hybrid DFT (HSE06) run on ScY₅Se₃S₃ (Cm) finished: cell volume per atom = 22 Å³ per atom
EAM (force field) run on NiMo₂ (I4/mcm) finished: polycrystalline shear modulus in the Voigt-Reuss-Hill approximation = 128.1 GPa, isotropic Young's modulus in the Voigt–Reuss–Hill (VRH) scheme = 327.9 GPa, elastic stiffness constant C11 = 418.5 GPa, elastic stiffness constant C12 = 186.6 GPa, elastic stiffness constant C13 = 163.8 GPa, elastic stiffness constant C33 = 375.3 GPa
CHGNet 0.3.0 (machine-learned potential) run on Cr3Si-type SnMo₃, -1% (001) biaxial strain finished: cell volume per atom = 17 Å³ per atom
r2SCAN+D3(BJ) run on 2H-NbS2 (P63/mmc), +1% uniaxial strain along [11-20] finished: lattice parameter a = 3.333 angstrom, unit-cell parameter c = 11.94 angstrom, density ρ = 4.513 g/cm³, ⟨d_NN⟩ = 2.469 angstrom, shortest Nb–X distance (X in the first shell) = 2.469 angstrom, d_max from Nb to its first coordination shell = 2.477 angstrom [observed: unstrained NbS2 (2H, P63/mmc): a = 3.31, c = 11.89 Å (diffraction); unstrained NbS2 (hexagonal, P63/mmc): density 4.41 g/cm³]
PET-OMat-S (machine-learned potential) run on Pt₂Mo₃W₃ (P4̄m2) finished: E_form = -0.1 eV atom⁻¹
r2SCAN+D3(BJ) run on Ga₄TeSeS₂ (Cm), +1% (100) biaxial strain finished: cell volume per atom = 25 Å³ per atom
DFT (LDA) run on SbCl2Br (P1) finished: E_form = -0.9 eV atom⁻¹
DFT (r2SCAN) run on Pb4GeS3Se2 (I4mm) finished: wavenumber of the lowest-lying optical phonon at the Brillouin zone centre (negative if imaginary) = -112.8 cm^-1
MS-PBEl run on NiCu₃ (Pmm2) finished: density of states N(E) averaged over approximately E_F ± 0.2 eV = 0.545 states/eV per atom, mean magnitude of the group velocity on the Fermi surface = 4.428 10⁵ m/s
DFT-PBEsol run on Nb₂YB₆ (P6/mmm) finished: density of states N(E) averaged over approximately E_F ± 0.2 eV = 0.226 states/eV per atom, polycrystalline shear modulus in the Voigt-Reuss-Hill approximation = 211.8 GPa, isotropic Young's modulus in the Voigt–Reuss–Hill (VRH) scheme = 497.5 GPa, elastic stiffness constant C11 = 555.2 GPa, elastic stiffness constant C12 = 73.60 GPa, elastic stiffness constant C13 = 158.7 GPa
vdW-DF-C09 run on Zn₂CdSTe₂ (I4̄m2), ε = +3% along [001], all other strain components zero (remark: without LO-TO splitting) finished: highest-frequency Γ mode without LO–TO splitting = 267 cm^-1
DFT (r2SCAN) run on SrCaAl2Si2O8F2 (C2), -2.25% biaxial strain in the (010) plane, other dimensions held (remark: without LO-TO splitting) finished: highest-frequency Γ mode without LO–TO splitting = 994 cm^-1
DFT-PBEsol run on MgCd2Zn2Te5 (R3m) finished: electron effective mass m* = 0.08 m₀
PBEsol+DMFT run on XA-type CoFe₂Si, +0.75% (001) biaxial strain finished: largest long-lived d-shell local moment in the paramagnetic state = 2.423 μ_B, maximum short-time (τ = 0) d-shell moment = 2.663 μ_B
MACE-MPA-0 (machine-learned potential) run on LaPdGe (P63/mmc) finished: E_form = -0.9 eV atom⁻¹
PET-OMAD-S+D3(BJ) (machine-learned potential) run on ZnCa₃BaTe₅ (Cm) finished: wavenumber of the lowest-lying optical phonon at the Brillouin zone centre (negative if imaginary) = 25.18 cm^-1
optPBE-vdW run on NaCaSCl (R3m) (remark: without LO-TO splitting) finished: highest-frequency Γ mode without LO–TO splitting = 280 cm^-1
DFT-PBEsol run on Cs2RbInF4 (P2/m) finished: elastic Debye temperature θ_D = 173.4 K
r2SCAN+D3(BJ) run on Zr₄S₂Te₅Se (P1) finished: average nearest-neighbor distance around Te (CN = 3) = 2.910 angstrom
HSE06+BSE run on SrO₃ (Aea2), sheared by +3% between the [100] and [010] axes finished: binding energy E_bind of the lowest momentum-direct exciton = 2.552 eV
r2SCAN+D3(BJ)-ATM run on MgCaSrP₂ (Cmc2₁) (remark: doubtful: it includes the strain energy of another functional's geometry) finished: E_form = -1.3 eV atom⁻¹
DFT (r2SCAN) run on BaB₂GeO₆ (R3̄), ε = +1.5% along [0001], all other strain components zero finished: wavenumber of the lowest-lying optical phonon at the Brillouin zone centre (negative if imaginary) = 100.5 cm^-1, direction-averaged optical dielectric constant = 3.086, isotropically averaged refractive index n(λ → ∞) = 1.757, signed birefringence (n_ε − n_ω) = -0.088
r2SCAN+D3(BJ) run on In₂O₃ (C2/m) finished: direction-averaged optical dielectric constant = 4.852, isotropically averaged refractive index n(λ → ∞) = 2.203 [observed: In2O3 (Ia-3): refractive index 2.05 (298 K, at photon energy near the band gap); In2O3 (bixbyite, Ia-3): electronic permittivity 4.6]
hybrid DFT (HSE06) run on PbS2 (Fd-3m), on the lattice of SnS2 finished: ⟨d_NN⟩ = 2.625 angstrom, average of the 6 shortest interatomic distances from the Pb site = 2.625 angstrom
vdW-DF2 run on V₄Nb₂ZrHfGe₄ (I4mm) finished: theoretical band-gap energy = 0.0 eV
AM05 run on AlAu₂Pd₂ (I4/mmm) finished: theoretical band-gap energy = 0.0 eV
PET-OMAD-S (machine-learned potential) run on SrO (Pm-3m) finished: ΔE relative to the B1 phase = 368.8 meV/atom
DFT-PBEsol run on AgNaF₂ (P2₁/m), +1% axial strain in the [100] direction (remark: without LO-TO splitting) finished: highest-frequency Γ mode without LO–TO splitting = 298 cm^-1
PET-OMat-S (machine-learned potential) run on Mo₂CdMgN₄ (P3̄m1) finished: wavenumber of the lowest-lying optical phonon at the Brillouin zone centre (negative if imaginary) = 56.24 cm^-1
DFT-PBEsol run on LaAgMo2O8 (I-4), at 15 GPa finished: cell volume per atom = 12 Å³ per atom
DFT-PBEsol run on CaHfSb (P4/nmm) finished: resistivity ρ at 300 K = 24 uOhm cm
hybrid DFT (HSE06) run on ZrTa₂CN₂ (P3m1) finished: elastic stiffness constant C33 = 487.6 GPa, elastic stiffness constant C44 = 223.2 GPa, ν (Hill average) = 0.272, polycrystalline longitudinal sound velocity = 6.706 km/s, polycrystalline transverse sound velocity = 3.754 km/s, elastic Debye temperature θ_D = 556.8 K